Computed values

crystal	space group	system	theory	remark	result	measured
body-centered cubic barium	-	+3% equibiaxial strain in (001)	LDA	-	density of states within about 0.2 eV of the Fermi level 1.253 states/eV per atom; mean Fermi velocity 3.960 10⁵ m/s; energy relative to the unstrained cell 4.053 meV/atom; mean in-plane stress, positive in tension 0.383 GPa	-
K₂H₂TeS	Cm	-	rev-vdW-DF2	doubtful: it includes the strain energy of another functional's geometry	energy of mixing from KHTe and KHS in the P1 structure 8.632 meV/atom	-
Ta2Nb2W4BC3	Cm	-	r2SCAN	-	formation energy -0.39 eV per atom	-
InLaSe₂	R3m	-	PBEsol	without LO-TO splitting	highest zone-center phonon frequency 150 cm⁻¹	-
YCuZnAl	R3m	on the lattice of CaCuZnAl	r2SCAN	-	mean distance to the nearest neighbour 2.649 Å; mean distance from the Y site to its 14 nearest neighbours 3.322 Å	-
SnZr₂S₅Se	P3m1	at 2 gigapascals	HSE06+D3(BJ)	-	lowest optical phonon at the zone centre (negative if imaginary) 36.20 cm⁻¹	-
Al₄RuY₅	P4/mmm	-	r2SCAN	-	resistivity at 300 K 28.1 μΩ cm	-
Mg₃BaS₄	P6₃/mmc	-	PBEsol	-	static dielectric constant 16.0	-
RbScS2	P63/mmc	-	r2SCAN	-	volume 24.3 Å³ per atom	RbScS2 (R-3m): volume = 23.98 Å³/atom (293 K, diffraction)
MgNaSb	F-43m	-	WC	-	mean electron effective mass 0.09 electron masses	-
PtGeSi	F-43m	-	PBEsol+SOC	-	calculated band gap 0.00 eV	-
InCo₂Ta	Fm-3m	-	PBEsol	-	bulk modulus 204 GPa	-
TaMoCN	P31m	-	PBEsol	without LO-TO splitting	highest zone-center phonon frequency 777 cm⁻¹	-
Hf₂ZrSSe₅	P3m1	at 1.5 gigapascals	r2SCAN+rVV10	-	lattice constant a 3.719 Å; lattice constant c 17.93 Å; density 6.765 g/cm³; mean distance to the nearest neighbour 2.638 Å; shortest distance from Hf to its first shell of neighbours 2.657 Å; longest distance from Hf to its first shell of neighbours 2.657 Å	-
BaLi₄P₂	R-3m	-	SevenNet-0+D3(BJ) (machine-learned potential)	-	shear modulus (Hill average) 19.61 GPa; Young's modulus (Hill average) 49.92 GPa; elastic constant C11 83.35 GPa; elastic constant C12 26.56 GPa; elastic constant C13 10.83 GPa; elastic constant C33 70.47 GPa	-
In₂Al₂GaBAs₆	Cm	-	HSE06	-	calculated band gap 0.85 eV	-
In₃Co₃Ir₃HfLu₂	Imm2	-	PET-OMat-S (machine-learned potential)	not the ground state	volume 16.9 Å³ per atom	-
HfCaGeO₅	C2/c	-	RS-DDH+SOC	-	calculated smallest direct gap 6.632 eV	-
VPd2Pt	P4/mmm	-	PBEsol	-	density of states within about 0.4 eV of the Fermi level 0.996 states/eV per atom; spin polarisation near the Fermi level 71.96 %; highest zone-centre vibration of the computed cell 249.2 cm⁻¹; largest spin moment on one atom 1.313 μB; energy of mixing from VPt3 and VPd3 in the Pm-3m structure -16.05 meV/atom	-
Pd₃Pt₃GeSi₂	P-62m	-	HSE06	-	density of states within about 0.2 eV of the Fermi level 0.148 states/eV per atom	-
BaCaPdO4	P2/m	-	r2SCAN+D3(BJ)-ATM	-	formation energy -2.00 eV per atom	-
Mo3VSi4	Pmmm	-	MN15-L	-	density of states within about 0.2 eV of the Fermi level 0.661 states/eV per atom	-
AlSc₃N₄	I4/mmm	-	HSEsol	-	calculated smallest direct gap 1.308 eV	-
InAlP2	P-4m2	-	HSE06	-	calculated band gap 2.14 eV	Al0.5In0.5P (alloy, F-43m): smallest direct gap = 2.69 eV (film, 5 K)